{"compound": "tetragonal YZnAsO", "space_group": "P4/nmm", "method": "DFT-HSE06", "computed lowest direct band-gap energy E_dir [eV]": 1.851, "directional harmonic mean hole mass ⟨1/mh*⟩⁻¹ [m_0]": 0.354, "expt.": "band gap 1.9 eV (optical)"}
{"compound": "MgZn4SeTe4", "space_group": "R3m", "method": "DFT-HSE06", "computed lowest direct band-gap energy E_dir [eV]": 1.648}
{"compound": "rhombohedral Sb2Se2Te", "space_group": "R-3m", "system": "+2% uniaxial strain along [0001], other dimensions held", "method": "B3LYP+SOC", "computed lowest direct band-gap energy E_dir [eV]": 1.107}
{"compound": "orthorhombic SrCaSiO4 (calcium strontium orthosilicate)", "space_group": "Cmcm", "method": "DD-r2SCANH", "computed lowest direct band-gap energy E_dir [eV]": 7.170}
{"compound": "monoclinic Cu3AgZn2Si2Se8", "space_group": "C2", "method": "M08-SO", "computed lowest direct band-gap energy E_dir [eV]": 3.630}
{"compound": "hexagonal InGaO3", "space_group": "P63/mmc", "system": "+2.25% shear strain between [1-100] and [0001]", "method": "SOGGA", "computed lowest direct band-gap energy E_dir [eV]": 1.755, "expt.": "unstrained InGaO3 (β-Ga2O3 type, C2/m): band gap 3.3 eV (approximate)"}
{"compound": "C6H4BrNO3", "space_group": "P21/c", "system": "at 1 GPa", "method": "optB88-vdW", "computed lowest direct band-gap energy E_dir [eV]": 1.558}
{"compound": "trigonal GaBN2", "space_group": "P3m1", "system": "+1% biaxial strain in the (0001) plane", "method": "QSGW", "computed lowest direct band-gap energy E_dir [eV]": 5.574}
{"compound": "rhombohedral LaZnGeI", "space_group": "R-3m", "system": "+3.6% biaxial strain in the (0001) plane, other dimensions held", "method": "HSE06+D3", "computed lowest direct band-gap energy E_dir [eV]": 1.056, "strain-induced change in total energy [meV atom⁻¹]": 22.63, "mean biaxial stress (tension positive) [GPa]": 3.225}
{"compound": "rhombohedral Mg3HgZnS5", "space_group": "R3m", "system": "+1.5% biaxial strain in the (11-20) plane, other dimensions held", "method": "DFT-HSE06", "computed lowest direct band-gap energy E_dir [eV]": 2.143, "strain-induced change in total energy [meV atom⁻¹]": 4.130, "mean biaxial stress (tension positive) [GPa]": 2.024}
{"compound": "triclinic AlTeF", "space_group": "P-1", "method": "PBEsol+D3", "computed lowest direct band-gap energy E_dir [eV]": 2.170}
{"compound": "cubic Cs2AgBiBr6 (cesium silver bismuth bromide)", "space_group": "Fm-3m", "system": "+2.4% biaxial strain in the (001) plane", "method": "HSE06@PBE", "computed lowest direct band-gap energy E_dir [eV]": 3.206, "expt.": "Cs2AgBiBr6 (Fm-3m): smallest direct gap 2.5 eV (film, optical absorption)"}
{"compound": "triclinic InAsS3Se", "space_group": "P1", "system": "on the lattice of InPS3Se", "method": "DD-RSH-CAM", "computed lowest direct band-gap energy E_dir [eV]": 3.430}
{"compound": "BSe", "space_group": "R-3m", "method": "HSE06+D3", "computed lowest direct band-gap energy E_dir [eV]": 4.035, "directional harmonic mean hole mass ⟨1/mh*⟩⁻¹ [m_0]": 0.590}
{"compound": "scheelite-type CaMoO4", "space_group": "I41/a", "method": "rVV10", "computed lowest direct band-gap energy E_dir [eV]": 3.249, "expt.": "band gap 3.87 eV (powder, optical band gap)"}
{"compound": "monoclinic C10F8", "space_group": "P21/c", "method": "HSE06+D3", "computed lowest direct band-gap energy E_dir [eV]": 4.082}
{"compound": "monoclinic Al6PAs2Sb3", "space_group": "Cm", "method": "B3LYP", "computed lowest direct band-gap energy E_dir [eV]": 1.826}
{"compound": "tetragonal ZnTe (zinc telluride)", "space_group": "P42/mnm", "system": "+4.5% shear strain between [110] and [001]", "method": "DFT-HSE06", "computed lowest direct band-gap energy E_dir [eV]": 2.179, "optical transition energy (median) [eV]": 5.356, "strain-induced change in total energy [meV atom⁻¹]": 3.605, "shear stress [GPa]": 0.841, "expt.": "unstrained ZnTe (cubic, F-43m): band gap 2.25 eV (300 K)"}
{"compound": "monoclinic Ag4Ge2S4TeSe", "space_group": "Cm", "system": "-2% biaxial strain in the (001) plane", "method": "GW (G0W0 from r2SCAN)", "computed lowest direct band-gap energy E_dir [eV]": 1.350}
{"compound": "GeSiO4", "space_group": "P-421m", "system": "+1.6% biaxial strain in the (001) plane, other dimensions held", "method": "HSE06@PBE", "computed lowest direct band-gap energy E_dir [eV]": 4.732}
{"compound": "palmierite-type Ba3Nb2O8", "system": "+1% biaxial strain in the (0001) plane", "method": "DFT-r2SCAN", "computed lowest direct band-gap energy E_dir [eV]": 5.339}
{"compound": "orthorhombic MgCdHgSe3", "space_group": "C2221", "method": "DFT-PBEsol", "computed lowest direct band-gap energy E_dir [eV]": 0.547}
{"compound": "orthorhombic CsLuCdS3", "space_group": "Cmcm", "method": "DFT-r2SCAN", "computed lowest direct band-gap energy E_dir [eV]": 3.249}
{"compound": "trigonal SrTiV2O8", "space_group": "P-3m1", "method": "DFT-HSE06", "computed lowest direct band-gap energy E_dir [eV]": 3.733}
{"compound": "Rb2CaSnTe4", "space_group": "I-42m", "method": "M11", "computed lowest direct band-gap energy E_dir [eV]": 6.107}
{"compound": "rhombohedral TlGaF6", "space_group": "R-3", "system": "+3% biaxial strain in the (0001) plane, other dimensions held", "method": "QSGW", "computed lowest direct band-gap energy E_dir [eV]": 8.187}
{"compound": "monoclinic HfZrSn2S8", "space_group": "P2/m", "system": "+2.25% shear strain between [100] and [010]", "method": "PBEsol0", "computed lowest direct band-gap energy E_dir [eV]": 2.238}
{"compound": "triclinic C5H9NO3S", "space_group": "P1", "system": "at 4.5 GPa", "method": "HSE06+D3(BJ)", "computed lowest direct band-gap energy E_dir [eV]": 5.538}
{"compound": "HfPtSe4", "space_group": "P1", "method": "LC-ωPBE", "computed lowest direct band-gap energy E_dir [eV]": 5.236}
{"compound": "SrCaNI", "space_group": "P-6m2", "method": "DFT-r2SCAN", "computed lowest direct band-gap energy E_dir [eV]": 2.598}
{"compound": "orthorhombic Mg2PdO4", "space_group": "Cmmm", "method": "RS-DDH", "computed lowest direct band-gap energy E_dir [eV]": 3.930}
{"compound": "orthorhombic C8O4Te2", "space_group": "Pca21", "method": "PBEsol+D3(BJ)", "computed lowest direct band-gap energy E_dir [eV]": 1.231}